When KVTe$_2$ (#166) is calculated with DFT (PBE), the maximum magnetic moment on an individual atom is 2.09 μ_B, the μ_0M_s is 0.19 T, the magnitude of the spin polarization at the Fermi level is 99 % and the energetic preference for ferromagnetism over the lowest-lying alternative ordering is 1 meV per magnetic atom.
When SrMnSbAs (#44) is calculated with r2SCAN+rVV10, the maximum magnetic moment on an individual atom is 3.99 μ_B, the μ_0M_s is 0.00 T, the magnitude of the spin polarization at the Fermi level is 0.0 % and the energetic preference for ferromagnetism over the lowest-lying alternative ordering is -401.6 meV per magnetic atom.
When SrRh2 (Fd-3m) is calculated with r2SCAN meta-GGA, the maximum magnetic moment on an individual atom is 0.29 μ_B, the μ_0M_s is 0.11 T, the magnitude of the spin polarization at the Fermi level is 35 % and the energetic preference for ferromagnetism over the lowest-lying alternative ordering is 9 meV per magnetic atom.
When cubanite (CuFe2S3) (Pnma) is calculated with r2SCAN meta-GGA, the maximum magnetic moment on an individual atom is 3.24 μ_B, the μ_0M_s is 0.00 T and the energetic preference for ferromagnetism over the lowest-lying alternative ordering is -380 meV per magnetic atom. When it is measured, the ordered moment is 3.2 μB (orthorhombic cubanite, single crystal, for Fe, neutron diffraction).
When Fe$_3$Ir$_2$ (#83) is calculated with r2SCAN meta-GGA, the maximum magnetic moment on an individual atom is 3.38 μ_B, the μ_0M_s is 2.01 T, the magnitude of the spin polarization at the Fermi level is 57 % and the energetic preference for ferromagnetism over the lowest-lying alternative ordering is 17 meV per magnetic atom.
We ran r2SCAN+U on CaFeVO$_4$ (#62) and found that its maximum magnetic moment on an individual atom is 3.66 μ_B, its μ_0M_s is 0.40 T and its energetic preference for ferromagnetism over the lowest-lying alternative ordering is -132 meV per magnetic atom.
When RaBaFeTeO$_6$ (#119) is calculated with r2SCAN+U, the maximum magnetic moment on an individual atom is 3.41 μ_B, the μ_0M_s is 0.00 T and the energetic preference for ferromagnetism over the lowest-lying alternative ordering is -23 meV per magnetic atom.
We ran r2SCAN+U on Ca$_2$Ni$_3$F$_{12}$ (#149) (remark: the magnetic order is undecided) and found that its maximum magnetic moment on an individual atom is 1.75 μ_B, its μ_0M_s is 0.21 T and its energetic preference for ferromagnetism over the lowest-lying alternative ordering is 0.0 meV per magnetic atom.
We ran r2SCAN meta-GGA on LaFeSiH (#129) and found that its maximum magnetic moment on an individual atom is 2.49 μ_B, its μ_0M_s is 0.00 T and its magnitude of the spin polarization at the Fermi level is 0.0 %.
We ran r2SCAN+U on RbNiCl3 (Pm-3m) and found that its maximum magnetic moment on an individual atom is 1.65 μ_B, its μ_0M_s is 0.00 T and its energetic preference for ferromagnetism over the lowest-lying alternative ordering is -127 meV per magnetic atom. Experimentally, RbNiCl3 (hexagonal, P63/mmc) has an ordered moment of 1.5 μB (for Ni, 4.2 K).
We ran r2SCAN+U on perovskite ErCrO$_3$ (remark: 4f moments left out) and found that its maximum magnetic moment on an individual atom is 2.37 μ_B, its μ_0M_s is 0.00 T and its energetic preference for ferromagnetism over the lowest-lying alternative ordering is -22 meV per magnetic atom. Experimentally, ErCrO3 (Pnma) has an ordered moment of 5.2 μB (orthorhombic perovskite, for Er, neutron diffraction).
We ran r2SCAN meta-GGA on VCrGaC (P63mc) and found that its maximum magnetic moment on an individual atom is 1.71 μ_B, its μ_0M_s is 0.00 T, its magnitude of the spin polarization at the Fermi level is 0.0 % and its energetic preference for ferromagnetism over the lowest-lying alternative ordering is -93 meV per magnetic atom.
When K$_2$Cr$_3$F$_9$ (#38) is calculated with r2SCAN+U, the maximum magnetic moment on an individual atom is 3.07 μ_B, the μ_0M_s is 0.00 T and the energetic preference for ferromagnetism over the lowest-lying alternative ordering is -3 meV per magnetic atom.
When CaFe$_2$O$_4$ (#15) is calculated with r2SCAN+U, the maximum magnetic moment on an individual atom is 3.98 μ_B, the μ_0M_s is 0.00 T and the energetic preference for ferromagnetism over the lowest-lying alternative ordering is -1 meV per magnetic atom. Experimentally, CaFe2O4 (Pnma) has an ordered moment of 4 μB (for Fe, 4.2 K).
We ran r2SCAN+U on Ba$_2$WMoO$_6$ (#139) (remark: the magnetic order is undecided) and found that its maximum magnetic moment on an individual atom is 1.62 μ_B and its μ_0M_s is 0.00 T.
We ran r2SCAN meta-GGA on double perovskite Bi$_2$NiMnO$_6$ (#14) and found that its maximum magnetic moment on an individual atom is 2.61 μ_B, its μ_0M_s is 0.51 T and its energetic preference for ferromagnetism over the lowest-lying alternative ordering is 4 meV per magnetic atom. Experimentally, Bi2NiMnO6 (C2) has a saturation moment per atom of 0.4 μB (bulk).
When Mn4NCl5 (C2) is calculated with r2SCAN+U, the maximum magnetic moment on an individual atom is 3.97 μ_B, the μ_0M_s is 0.00 T and the energetic preference for ferromagnetism over the lowest-lying alternative ordering is -101.7 meV per magnetic atom.
We ran r2SCAN meta-GGA on MgMn$_2$N$_2$ (#139) and found that its maximum magnetic moment on an individual atom is 3.38 μ_B, its μ_0M_s is 0.00 T, its magnitude of the spin polarization at the Fermi level is 0.0 % and its energetic preference for ferromagnetism over the lowest-lying alternative ordering is -144.5 meV per magnetic atom.
We ran r2SCAN meta-GGA on Co$_2$InTeSe$_2$ (#119) and found that its maximum magnetic moment on an individual atom is 2.09 μ_B, its μ_0M_s is 0.00 T, its magnitude of the spin polarization at the Fermi level is 0.0 % and its energetic preference for ferromagnetism over the lowest-lying alternative ordering is -48.9 meV per magnetic atom.
When LaMnGe3 (I4mm) is calculated with r2SCAN meta-GGA (remark: the magnetic order is undecided), the maximum magnetic moment on an individual atom is 2.97 μ_B, the μ_0M_s is 0.00 T, the magnitude of the spin polarization at the Fermi level is 0.0 % and the energetic preference for ferromagnetism over the lowest-lying alternative ordering is -1.9 meV per magnetic atom.
We ran r2SCAN+U+rVV10 on CsMn4Cl9 (I41/a) and found that its maximum magnetic moment on an individual atom is 4.44 μ_B, its μ_0M_s is 0.00 T and its energetic preference for ferromagnetism over the lowest-lying alternative ordering is -7 meV per magnetic atom.
When AgMn2O4 (Imma) is calculated with r2SCAN+U, the maximum magnetic moment on an individual atom is 3.52 μ_B, the μ_0M_s is 1.01 T and the energetic preference for ferromagnetism over the lowest-lying alternative ordering is 12 meV per magnetic atom.
We ran DFT (PBE) on Sc$_2$CoSb$_4$ (#115) and found that its maximum magnetic moment on an individual atom is 0.18 μ_B, its μ_0M_s is 0.02 T, its magnitude of the spin polarization at the Fermi level is 14 % and its energetic preference for ferromagnetism over the lowest-lying alternative ordering is 0.0 meV per magnetic atom.
When CePO4 (I41/a) is calculated with r2SCAN+U (remark: the magnetic order is undecided), the maximum magnetic moment on an individual atom is 0.96 μ_B, the μ_0M_s is 0.16 T and the energetic preference for ferromagnetism over the lowest-lying alternative ordering is 0.0 meV per magnetic atom.